indium chromium sulfide InCrS3, 2D sheet by HSEsol -> calculated widest gap near the Fermi level 2.104 eV, calculated gap between filled and empty levels 2.104 eV, largest spin moment on one atom 3.100 μB
MgGaAlSe2TeS in P1, no. 1 by GGA-PBEsol -> bulk modulus 35 GPa
Ag4In2B2PSe7 in P1, no. 1, long dopant–dopant distance by GGA-PBEsol -> interaction energy of the pair (negative for attraction) -0.018 eV
Cs2SnHgBr6 in R-3 by GGA-PBEsol -> volume 35.7 Å³ per atom
Zr-Ru-Au compound ZrRuAu2 in P4/mmm, no. 123, neutral antisite gold on the zirconium sublattice, supercell of 32 atoms by r²SCAN (remark: doubtful) -> density of states within about 0.4 eV of the Fermi level 0.403 states/eV per atom
tritin tetroxide (Sn3O4) in P21/c, no. 14, gallium incorporated on the tin sublattice (3-fold site), 1-in-12 replacement by HSE12s -> calculated widest gap near the Fermi level 1.081 eV, calculated gap between filled and empty levels 1.081 eV, net spin moment of the cell 1 μB; vs observed: Sn3O4 (P21/c): band gap = 2.61 eV (nanostructure, diffuse reflectance)
Sc-Pt-Ga-Al compound Sc2Pt2Ga3Al in Cm, no. 8, (010)-oriented surface, 8.4 Å thick layer by HSE -> work function 4.43 eV
Pb6S5Te in P2/m, Bi substituting for Te, 1 in 4 by r²SCAN+rVV10 (remark: doubtful) -> substitution energy 1.72 eV
wurtzite magnesium selenide in P63mc, no. 186, neutral magnesium-site vacancy, supercell of 36 atoms by r²SCAN -> net spin moment of the cell 2 μB, largest spin moment on one atom 0.259 μB
In3Ga2As4Sb in Cm, no. 8 by HSE -> calculated smallest direct gap 0.481 eV
Ti-Ta-Nb compound TiTa5Nb2 in I4/mmm, no. 139, neutral antisite tantalum on the niobium sublattice, supercell size: 32 atoms, reference: pure elements by r²SCAN -> formation energy 0.00 eV
Hf3TiS2Se6 in P3m1, no. 156, antimony incorporated on the selenium sublattice (site 4 of 6), 1-in-18 replacement by optB88-vdW (remark: doubtful: it includes the strain energy of another functional's geometry) -> substitution energy 2.67 eV
CoNiB2 in Pmc21 by HSE -> density of states within about 0.4 eV of the Fermi level 0.351 states/eV per atom, shear modulus (Hill average) 137.1 GPa, Young's modulus (Hill average) 358.1 GPa, highest zone-centre vibration of the computed cell 774.2 cm⁻¹, Poisson's ratio (Hill average) 0.306, longitudinal speed of sound in a polycrystal 8.055 km/s
lanthanum ruthenium indium boride LaRu2In2B in P4/mmm, no. 123, carbon incorporated on the boron sublattice, 1-in-4 replacement by r²SCAN -> lattice constant a 4.284 Å, lattice constant c 6.096 Å, mean distance from the doped site to its 4 nearest neighbours 2.070 Å, change in volume per atom -0.414 %
iron aluminum boride Fe6Al2B in P-62m, no. 189, neutral iron-site vacancy (13-fold site), supercell of 27 atoms by HSE -> density of states within about 0.4 eV of the Fermi level 0.253 states/eV per atom, spin polarisation near the Fermi level -45.74 %, net spin moment of the cell 44.16 μB, largest spin moment on one atom 2.933 μB
Ba-Pd-Zn compound Ba3Pd4Zn4 in I-42m, no. 121, indium incorporated on the zinc sublattice, 1-in-12 replacement by GGA-PBEsol -> density of states within about 0.4 eV of the Fermi level 0.543 states/eV per atom
lanthanum cobalt aluminum oxide La2CoAlO6 in R-3, no. 148, (11-20)-oriented surface, 10.7 Å thick layer by HSE -> calculated band gap 3.19 eV
W-Rh compound WRh3 in P63/mmc, no. 194, zinc incorporated on the rhodium sublattice, 1-in-18 replacement by BEEF-vdW -> substitution energy 0.51 eV
Sn3Ge2SiN8 in R3m, neutral N vacancy (site 3 of 4), 56-atom cell, from the pure elements by LDA (remark: doubtful: it includes the strain energy of another functional's geometry) -> formation energy 2.57 eV
potassium silver vanadium chloride K2AgVCl6 in P-3m1, no. 164, (10-10)-oriented surface, 5.9 Å thick layer by r²SCAN -> ionization energy 5.31 eV
silver copper fluoride AgCuF6 in R-3, no. 148, zinc incorporated on the copper sublattice, 1-in-4 replacement by r²SCAN -> largest spin moment on one atom 1.048 μB
Ti2Ta2Co4Al5Ni3 in Cm, no. 8 by GGA-PBEsol -> density 7.933 g/cm³, mean distance to the nearest neighbour 2.422 Å, lattice constant a 8.961 Å, lattice constant b 5.478 Å, lattice constant c 8.842 Å, β of the conventional cell 104.3 °
magnesium silver chloride MgAgCl3 in R-3, no. 148, (11-20)-oriented surface, 9.7 Å thick layer by r²SCAN -> mean distance to the nearest neighbour 2.459 Å, distance between the film's outermost nuclei 9.330 Å, shortest distance between two atoms 2.349 Å
lutetium bismuth oxide LuBiO3 in Pnma, no. 62, (100)-oriented surface, 6.1 Å thick layer by r²SCAN -> surface energy 0.92 J/m²
LaHCl2 in R3m, no. 160, 2D sheet, layer count 1 by PET-OMAD-S+D3(BJ) (machine-learned potential) -> formation energy -1.69 eV per atom
Zr2N2O in I4/mmm, no. 139, (100)-oriented surface, 8.0 Å thick layer by GGA-PBEsol -> surface energy 1.10 J/m²
La-Pt-Cu compound La3Pt2Cu4, film, in (001) orientation,, t_film ≈ 8 Å, surface ∥ parent {10-11}_hex, Ag replacing the outermost Cu by vdW-DF -> work function 3.15 eV
Ba-Sr-In compound Ba2SrIn in P4mm, no. 99, neutral antisite barium on the indium sublattice, supercell size: 32 atoms, reference: pure elements by r²SCAN -> formation energy 1.42 eV
D022 titanium trialuminide, scandium incorporated on the aluminum sublattice (site 1 of 2), 1-in-27 replacement by OFR2 -> density of states within about 0.4 eV of the Fermi level 0.502 states/eV per atom
zirconium titanium sulfide Zr2TiS6 in C2/m, no. 12, 2D sheet, layer count 1 by r²SCAN+D3(BJ) -> formation energy -1.68 eV per atom
NbPtS3Se in Pm, neutral S vacancy (site 1 of 3), 24-atom cell, from the pure elements by PET-OMAD-S (machine-learned potential) (remark: doubtful: it includes the strain energy of another functional's geometry) -> formation energy 1.63 eV
Nb5SiAs2 in C2/c, no. 15, neutral hydrogen interstitial, supercell size: 32 atoms, reference: pure elements by PET-MAD-S 1.6 (machine-learned potential) -> formation energy 0.16 eV